DFT results

- C3H3BrO2 (Cmc21): PBEsol+D4 CBM effective mass 3.67 m0
- CsCuF₆ (R-3, #148), (10-10) biaxial strain, ε_∥ = +1.5%, ε_⊥ = 0: r2SCAN+SOC CBM effective mass 4.04 m0
- C₁₆H₂₂Br₆F₂N₂Si (P-1, #2): DFT (LDA) CBM effective mass 2.42 m0
- C₈H₁₂ (C2/c, #15), external pressure of 6 GPa: rVV10 CBM effective mass 1.02 m0
- SrGeS2 (P4/mmm): LDA (VWN) CBM effective mass 0.16 m0
- RbLaS₂ (R-3m, #166): rMGGAC CBM effective mass 0.67 m0
- Pb4STe3 (R-3m), -3% biaxial strain in the (0001) plane: DFT (r2SCAN) (remark: doubtful: the gap is so narrow that the bands may be inverted) CBM effective mass 0.16 m0
- hexagonal diamond Si (P63/mmc), +2.25% shear strain between [0001] and [1-100]: HISS (remark: doubtful) CBM effective mass 0.26 m0; vs measured: unstrained Si (phase not stated): electron mass = 0.19 m_e (lowest value of the anisotropic mass)
- ilmenite-type zinc metagermanate (R-3, #148): DFT (r2SCAN) CBM effective mass 0.25 m0
- LuCoGaO₄ (Cm, #8), external pressure of 12 GPa: DFT (PBEsol) (remark: doubtful) CBM effective mass 3.51 m0
- 21H-carborundum, -2% isotropic strain within the (0001) plane: DFT (r2SCAN) CBM effective mass 0.50 m0; vs measured: unstrained SiC (α, P63mc): electron mass = 0.6 m_e (averaged effective mass)
- In₄AlP₄As (R3m, #160), +2% isotropic strain within the (11-20) plane: DFT (r2SCAN) CBM effective mass 0.07 m0
- gallium sesquioxide (Pnma, #62), +2.25% strain along [100], no Poisson relaxation: r2SCAN+D3(BJ) CBM effective mass 0.26 m0; vs measured: unstrained Ga2O3 (beta, monoclinic, C2/m): electron mass = 0.28 m_e
- Ac₂HfN₂S₂ (I4/mmm, #139), uniaxial [001] strain of +3%: DFT (PBEsol) CBM effective mass 0.41 m0
- Mg₃Zn₃Se₅Te (P3m1, #156): DFT (r2SCAN) CBM effective mass 0.17 m0
- TePCl (P3m1, #156): r2SCAN-L CBM effective mass 0.23 m0